Calculated properties

| Compound | Space group | Case | Functional | Remark | Result | experiment |
|---|---|---|---|---|---|---|
| PtTe2 | P-3m1 | -0.5% biaxial strain in the (10-10) plane | DFT-PBE | - | lowest ω_opt(Γ) (< 0 if imaginary) 100.6 cm⁻¹ | - |
| hexagonal TaZrN2 | P-6m2, No. 187 | - | PET-OMat-S (machine-learned potential) | - | lowest ω_opt(Γ) (< 0 if imaginary) 143.7 cm⁻¹ | - |
| rhombohedral CuScHfTiO6 | R3, No. 146 | - | PBE0 | - | theoretical bandgap energy 3.47 eV | - |
| monoclinic Ga2AlPAs2 | Pm, No. 6 | - | MACE-MPA-0 (machine-learned potential) | - | compression modulus 77 GPa | - |
| half-Heusler MgCuSb | - | -1.5% biaxial strain in the (001) plane | PET-MAD-S 1.6 (machine-learned potential) | - | average volume per atom 19.3 Å^3/atom | unstrained MgCuSb (F-43m): volume 19.55 Å³/atom (diffraction) |
| triclinic BaPb2As2O8 | P1, No. 1 | +2% biaxial strain in the (010) plane | GLLB-SC | - | theoretical bandgap energy 5.40 eV | - |
| bixbyite Sc2O3 | - | +3.38% shear strain between [001] and [110] | DFT-r2SCAN | doubtful | directionally averaged hole effective mass (harmonic mean) 1.735 m_e | - |
| cubic LaGa3 | Pm-3m, No. 221 | - | DFT-r2SCAN | - | highest Gamma-point phonon wavenumber of the calculated cell 176.6 cm⁻¹; Poisson's ratio νH in the Hill approximation 0.271; polycrystalline longitudinal sound velocity 4.090 km/s; transverse elastic wave velocity in the polycrystal 2.294 km/s; elastic Debye temperature θD 271.2 K | - |
| tetragonal TaWC2 | P4/mmm, No. 123 | - | DFT-PBE | - | elastic Debye temperature θD 552.6 K | - |
| trigonal InAlN2 | P3m1, No. 156 | +1% uniaxial strain along [0001] | DFT-PBEsol | - | theoretical smallest direct gap 0.764 eV | Al0.5In0.5N (alloy, wurtzite, P63mc): optical gap 2.56 eV (film, sputtered on sapphire, degenerate n-type 10^20-10^21 cm-3, Burstein-Moss shifted) |
| tetragonal Pb2HfZrO6 | P4/mmm, No. 123 | - | MACE-MPA-0 (machine-learned potential) | without LO-TO splitting | highest Γ-point phonon frequency 768 cm⁻¹ | - |
| monoclinic Ga3AlP2As2 | Pm, No. 6 | +1.6% biaxial strain in the (001) plane | DFT-PBE | - | average volume per atom 22.8 Å^3/atom | - |
| CoBr2 | - | sheet, +3% biaxial strain in its plane | DFT-HSE06 | - | valence band maximum below the vacuum level 7.34 eV | - |
| monoclinic V3Co4NiSi4 | Pm, No. 6 | -0.8% biaxial strain in the (001) plane | PET-OMat-S (machine-learned potential) | - | strain energy Es 1.414 meV atom⁻¹; average in-plane stress (tensile positive) -2.400 GPa | - |
| hexagonal LaKO2 | P63/mmc, No. 194 | - | SevenNet-0 (machine-learned potential) | - | average volume per atom 22.3 Å^3/atom | LaKO2 (R-3m): volume 18.49 Å³/atom (diffraction) |
| rhombohedral NiAl | R-3m, No. 166 | - | DFT-PBE | - | near-Fermi-level density of states (DOS, window half-width ≈ 0.2 eV) 0.716 states/eV per atom; average vF 4.080 10⁵ m/s; free-carrier plasma energy averaged over all directions 5.645 eV; ħω_p,ab 5.663 eV; free-carrier plasma energy in the c direction 5.609 eV; ⟨ρλ⟩ (orientational average) 8.024 10⁻¹⁶ Ω m² | - |
| LiAlS2 | P3m1 | - | DFT-PBE | - | formation energy per atom -1.14 eV/atom | - |
| hexagonal Sc2BiAlO6 | P-6m2, No. 187 | - | mBJ | doubtful | electron effective mass m* 2.80 m_e | - |
| tetragonal Pd5ZnSe | P4/mmm, No. 123 | - | DFT-PBEsol | - | average volume per atom 15.2 Å^3/atom | - |
| monoclinic Hf4S7Se | Pm, No. 6 | - | PBE+D3(BJ) | - | formation energy per atom -1.65 eV/atom | - |
| 2H-SiC | P63mc | - | DFT-PBEsol | - | static εr 10.6 | SiC (hexagonal (α), P63mc): static permittivity 10 |
| cubic BaClI | F-43m, No. 216 | - | HSE06@PBE | - | theoretical smallest direct gap 5.618 eV | - |
| Ba2ZrPbO6 | P4/mmm | - | DFT-PBEsol | - | theoretical smallest direct gap 1.733 eV | - |
| tetragonal GeHf2N4 | I-42d, No. 122 | - | DFT-PBE | - | compression modulus 147 GPa | - |